Calculated properties

When a (010) slab of Ca3CrN3 in Cmcm is calculated with RPBE, the adsorption energy of whole N2 in RPBE is -0.52 eV.
We ran DFT-r2SCAN on AgAuSe in C2/m and found that its shear modulus is 10 GPa and its Young's modulus is 28 GPa.
We ran r²SCAN+rVV10, harmonic on CaSnAs in P4/nmm and found that its lowest optical phonon at Γ (negative if imaginary) by r2SCAN is 39 cm⁻¹, its highest phonon at Γ without the LO shift by r2SCAN is 241 cm⁻¹, its lowest phonon among the waves that double the cell (negative if imaginary) by r2SCAN is 28 cm⁻¹, its most imaginary phonon (negative, or 0 if there is none) by r2SCAN is 0 cm⁻¹, its top of the phonon spectrum by r2SCAN is 246 cm⁻¹ and its mean phonon frequency by r2SCAN is 133 cm⁻¹.
We ran G0W0@r²SCAN (with r²SCAN's spin-orbit coupling added) on InSeBr in R3m and found that its computed least direct gap by G0W0 with spin-orbit coupling is 2.84 eV and its computed excess of the least direct gap over the band gap by G0W0 with spin-orbit coupling is 0.19 eV.
When Rb3MgAu10 in Cmmm is calculated with DFT-r2SCAN, the formation energy is -0.23 eV/atom.
When Sc6In5S11 in P-3m1 is calculated with r²SCAN+rVV10, the volume is 21.7 Å³/atom.
We ran DFT-r2SCAN on Na2BiNbO6 in P2_1/c and found that its formation energy is -1.98 eV/atom.
We ran DFT-r2SCAN on Pd5CuAu3In in C2/m and found that its shear modulus is 37 GPa and its Young's modulus is 104 GPa.
We ran DFT-r2SCAN on LaSmGaAlO6 in Pc and found that its shear modulus is 105 GPa and its Young's modulus is 266 GPa.
When La3Zn3HfTaO12 in Ia-3 is calculated with DFT-r2SCAN, the bulk modulus is 149 GPa.
We ran DFT-HSE06 on ordered Cd0.5Zn0.5SiP2 in I-4 and found that its volume is 20.1 Å³/atom.
We ran r²SCAN+U on monoclinic TiO in C2/m and found that its volume is 11.1 Å³/atom. Experiment gives it a volume of 10.80 Å³/atom (diffraction).
We ran DD-RSH-CAM with spin-orbit coupling on Zn2(N3)N in Pna21 and found that its computed excess of the least direct gap over the band gap by DD-RSH-CAM is 0.14 eV.
We ran DFT-r2SCAN on LiCoSi2O6 in C2/c and found that its bulk modulus is 152 GPa.
We ran DFT-r2SCAN on Mo3PtN in Pm-3m and found that its formation energy is -0.29 eV/atom.
When Ba4Ti2Nb4O13 in Fmm2 is calculated with DFT-r2SCAN, the density is 6.32 g/cm³, the energy above competing phases is 42 meV/atom, the cohesive energy is 6.49 eV/atom and the states at Fermi level is 0.11 per eV per atom.